compound & symmetry & system & method & remark & result & experiment \\
\hline
Lu2GeSiO7 & Cm & - & r²SCAN+rVV10 & - & calculated widest gap near the Fermi level 4.843 eV; calculated gap between filled and empty levels 4.843 eV & - \\
Cu2CdSiSe4 & Pmn21 & Bi substituting for Cd, 1 in 4 & DFT-HSE06 & - & calculated widest gap near the Fermi level 0.907 eV; calculated gap between filled and empty levels 0.907 eV; net spin moment of the cell 1 μB; largest spin moment on one atom 0.348 μB & - \\
BeLa$_3$CrS$_7$ & P6$_3$ & neutral sulfur monovacancy (site 2 of 3), 24-atom supercell & DD-r²SCANH & not the ground state; doubtful: the run may have ended in a false, metastable or unconverged electronic or spin state & calculated widest gap near the Fermi level 1.245 eV; calculated gap between filled and empty levels 1.245 eV; net spin moment of the cell 6 μB; largest spin moment on one atom 3.586 μB & - \\
Cd$_5$HgTe$_6$ & P1 & - & DFT-HSE06 & - & calculated widest gap near the Fermi level 1.160 eV; calculated gap between filled and empty levels 1.160 eV & - \\
Y$_3$Sc$_3$In$_2$N$_8$ & Pm & - & SOGGA11 & - & calculated widest gap near the Fermi level 0.769 eV; calculated gap between filled and empty levels 0.769 eV & - \\
BaGa$_2$SiSe$_6$ & P1 & neutral gallium monovacancy (site 2 of 2), 30-atom supercell & DFT-PBEsol & - & calculated widest gap near the Fermi level 0.814 eV; calculated gap between filled and empty levels 0.233 eV & undoped BaGa2SiSe6 (trigonal, R3): band gap = 2.88 eV \\
Ag2CdSiS4 & Pmn21 & - & AM05 & - & calculated widest gap near the Fermi level 1.079 eV; calculated gap between filled and empty levels 1.079 eV & band gap = 2.56 eV (powder, diffuse reflectance) \\
Cu$_2$HfSSe$_2$ & P$\bar{1}$ & - & TASK & - & calculated widest gap near the Fermi level 1.095 eV; calculated gap between filled and empty levels 1.095 eV & - \\